We ran TM on Zr$_{2}$GeN (P6$_{3}$/mmc) and found that its calculated band gap is 0.00 eV. When AuLa$_{3}$S$_{6}$ (P$\bar{1}$) (-3.6% biaxial strain in the (001) plane) is calculated with HSE06 hybrid DFT, the calculated band gap is 1.34 eV. When scheelite-type zirconium silicate (+2.4% biaxial strain in the (001) plane, other dimensions held) is calculated with PET-OMAD-S+D3(BJ) (machine-learned potential), the lowest ω$_{opt}$(Γ) (< 0 if imaginary) is 185.4 cm⁻¹. We ran OFR2 on Mo$_{3}$TiS$_{4}$Te$_{4}$ (P3m1) (-0.5% uniaxial strain along [11-20]) and found that its density of states within about 0.4 eV of the Fermi energy is 0.345 states/eV per atom. We ran SCAN0 on AlBP$_{2}$ (P3m1) (+1% uniaxial strain along [11-20]) and found that its calculated direct gap E$_{g}$,dir is 2.936 eV. When SC16 gallium arsenide (Pa$\bar{3}$) (+3% uniaxial strain along [001], other dimensions held) is calculated with DFT (PBEsol) (remark: without LO-TO splitting), the highest optical phonon frequency at Γ is 239 cm⁻¹. Experimentally, unstrained GaAs (F-43m) has a highest zone-centre phonon of 269.1 cm⁻¹ (polycrystal, 295 K, micro-Raman). When V2SiMoC4 (P3m1) (-1.5% biaxial strain in the (0001) plane) is calculated with DFT-LDA, the mean atomic volume is 11.0 Å³ per atom. When HgHf2Ti (P4/mmm) is calculated with mBEEF, the average Fermi velocity is 2.788 10⁵ m/s.